Q: What does r²SCAN+rVV10 give for Ag3AuGa4Te8 (silver gold gallium telluride) (P1, No. 1)?
A: The calculated electronic band gap is 0.62 eV.

Q: What does r²SCAN+rVV10 give for Rb2AgTaSe4 (rubidium silver tantalum selenide) (Fddd, No. 70)?
A: The calculated electronic band gap is 2.38 eV.

Task: estimate the HSE06 result for PbSn2GeTe4 (R3m, No. 160).
Answer: calculated electronic band gap 0.67 eV

Task: estimate the PBEsol result for Sc2B2N (R-3m, No. 166).
Answer: calculated electronic band gap 0.00 eV

Q: What does r²SCANh give for layered perovskite lanthanum dititanate (P21, No. 4)?
A: The calculated electronic band gap is 4.22 eV.
Experiment gives it an optical gap of 4.0 eV.

Task: estimate the r²SCAN result for TcSi2 (P6222).
Answer: calculated electronic band gap 0.00 eV

Q: What does HSE06 give for LiPr2FeO6 (P21/c) (remark: 4f levels left out)?
A: The calculated electronic band gap is 2.80 eV.

Task: estimate the HSE06 result for orthorhombic perovskite barium hafnium sulfide.
Answer: calculated electronic band gap 2.04 eV

Task: estimate the r²SCAN result for Ni3In2S2 (R-3m).
Answer: calculated electronic band gap 0.00 eV

Q: What does HSE06 give for Cu3Ag3Sn4Si6P12 (R3m, No. 160)?
A: The calculated electronic band gap is 0.50 eV.

Q: What does r²SCAN+D4 give for intermetallic TiTa2 (P-3m1, No. 164)?
A: The calculated electronic band gap is 0.00 eV.

Q: What does HSE06 give for PtSiS (P213, No. 198)?
A: The calculated electronic band gap is 1.97 eV.

Task: estimate the HSE06 result for MgBe2S3 (magnesium beryllium sulfide) (P-4m2, No. 115).
Answer: calculated electronic band gap 4.02 eV

Task: estimate the r²SCAN+rVV10 result for NaGaTe2 (sodium gallium telluride) (I-42d, No. 122).
Answer: calculated electronic band gap 1.97 eV

Task: estimate the GW (G₀W₀@r²SCAN) result for silicon carbide (P63, No. 173).
Answer: calculated electronic band gap 3.72 eV
Experimentally, SiC (6-layer polytype, P63mc) has a band gap of 3.02 eV (an indirect gap, less the exciton's binding energy, at 4.2 K, by photoluminescence).

Q: What does HSE06 give for Al(CO3)F (P-6, No. 174)?
A: The calculated electronic band gap is 8.03 eV.

Q: What does HSE06 give for AgBS2 (Ima2, No. 46)?
A: The calculated electronic band gap is 2.05 eV.

Task: estimate the HSE06 result for arsenic triselenide (Ia-3, No. 206).
Answer: calculated electronic band gap 1.91 eV
In experiments on As2Se3 (amorphous), the optical gap is 1.7 eV (optical absorption edge).

Q: What does r²SCAN give for Ti4VN3 (titanium vanadium nitride) (C2/m, No. 12)?
A: The calculated electronic band gap is 0.00 eV.

Task: estimate the HSE06 result for Sm5Ir2O12 (samarium iridium oxide) (I41/a, No. 88) (remark: 4f levels left out).
Answer: calculated electronic band gap 1.08 eV

Task: estimate the r²SCAN result for ordered Zr1.75Ti0.25Ni (Imma, No. 74).
Answer: calculated electronic band gap 0.00 eV

Q: What does an optimally tuned hybrid with spin-orbit coupling give for Cs3CuSiTe3Se (Cm, No. 8)?
A: The calculated electronic band gap is 2.82 eV.

Q: What does HSE06 give for Pd2HfS6 (palladium hafnium sulfide) (R-3m, No. 166)?
A: The calculated electronic band gap is 0.56 eV.

Q: What does HSE06 give for Be2Ge3O8 (Pmn21, No. 31)?
A: The calculated electronic band gap is 3.96 eV.

Q: What does HSE06 give for Sr2Fe2O5 (Pbam)?
A: The calculated electronic band gap is 3.74 eV.
Experimentally, Sr2Fe2O5 (Ima2) has a band gap of 2.0 eV (film, optical transmission edge).

Q: What does DD-r²SCANH with spin-orbit coupling give for ordered NaSnBr1.5Cl1.5 (R3, No. 146)?
A: The calculated electronic band gap is 4.57 eV.

Task: estimate the r²SCAN result for MgBe5N4 (magnesium beryllium nitride) (R3m, No. 160).
Answer: calculated electronic band gap 3.01 eV

Task: estimate the HSE06 result for Zn(OH)2·H2O (P31c, No. 159).
Answer: calculated electronic band gap 5.39 eV

Q: What does HSE06 give for TlGaO2 (thallium gallium oxide) (Ima2, No. 46)?
A: The calculated electronic band gap is 3.12 eV.

Task: estimate the HSE06 result for Sr9Y2O12 (strontium yttrium oxide) (P-3m1, No. 164).
Answer: calculated electronic band gap 4.68 eV

Task: estimate the r²SCAN result for Zn4CoFe2GaSn4N12 (C2).
Answer: calculated electronic band gap 0.53 eV

Q: What does r²SCAN give for MgZn2O3 (Immm)?
A: The calculated electronic band gap is 2.41 eV.
As measured, MgZn2O3 (alloy, P63mc) has a band gap of 3.99 eV (film, optical transmission).